Q: What does DFT-PBE give for MgZr$_{2}$O$_{5}$ in No. 63 (remark: doubtful)?
A: The orientationally averaged effective hole mass (harmonic average) is 1.206 m_0.

Task: estimate the DFT (r2SCAN) result for PbNi$_{2}$TlF$_{9}$ in No. 15.
Answer: maximum local spin moment 1.760 μ_B

Task: estimate the PET-MAD-S 1.6 (machine-learned potential) result for ordered Ba$_{0.5}$Sr$_{0.5}$WO$_{4}$ in No. 82.
Answer: cell volume per atom 15.7 Å^3/atom

Q: What does DFT-PBE give for RuAsP in Pmn21?
A: The calculated band gap E$_{g}$ is 0.46 eV.
Measurements on RuAsP (phase not stated) find a band gap of 0.8 eV.

Q: What does PW91 give for a sheet of WAsBr (-0.5% biaxial strain in its plane) (remark: doubtful)?
A: The DOS within ~0.2 eV of E$_{F}$ is 0.215 states/eV per atom.

Task: estimate the DFT-PBEsol result for ZnSe (under uniaxial strain of -1.2% in the [110] direction).
Answer: calculated band gap E$_{g}$ 1.20 eV
When ZnSe (F-43m) is measured, the band gap is 2.7 eV (p-type).

Q: What does DFT-PBEsol give for AuCuSn$_{2}$ in No. 156?
A: The E$_{form}$ is -0.15 eV per atom.

Q: What does DFT (LDA) give for Sr$_{3}$ZrTi$_{2}$O$_{9}$ in No. 65?
A: The calculated band gap E$_{g}$ is 2.11 eV.

Task: estimate the PET-OMAD-S (machine-learned potential) result for HfMoC in No. 156 (remark: without LO-TO splitting).
Answer: highest-frequency Γ mode without LO–TO splitting 634 cm^-1

Task: estimate the DFT-PBE result for NaLaZr$_{2}$O$_{6}$ in No. 225.
Answer: calculated band gap E$_{g}$ 2.52 eV

Q: What does DFT-PBEsol give for Pt6AgIn in P4/mmm (+2% biaxial strain in the (110) plane)?
A: The cell volume per atom is 15.9 Å^3/atom.

Q: What does DFT-PBE give for Pb$_{2}$Si$_{2}$CGe$_{3}$ in No. 38?
A: The cell volume per atom is 24.0 Å^3/atom.

Q: What does DFT-PBEsol give for Mn$_{2}$ReCSn in No. 123 (-0.5% (001) biaxial strain)?
A: The cell length a is 3.880 Å, the c lattice constant is 4.088 Å, the mass density is 11.51 g/cm³, the average nearest-neighbor distance is 2.122 Å, the minimum first-shell coordination distance d$_{min}$ of Mn is 1.940 Å and the d$_{max}$ from Mn to its first coordination shell is 1.940 Å.

Task: estimate the MACE-MPA-0 (machine-learned potential) result for Au$_{9}$Ag$_{2}$CuIn$_{3}$ in No. 156 (remark: without LO-TO splitting).
Answer: highest-frequency Γ mode without LO–TO splitting 172 cm^-1

Task: estimate the DFT (LDA) result for SnF$_{4}$ in No. 139.
Answer: cell volume per atom 12.2 Å^3/atom
Experimentally, it has a volume of 13.01 Å³/atom (diffraction).

Q: What does DFT-PBE give for Ta$_{5}$VC$_{2}$N$_{4}$ in No. 8?
A: The E$_{form}$ is -0.88 eV per atom.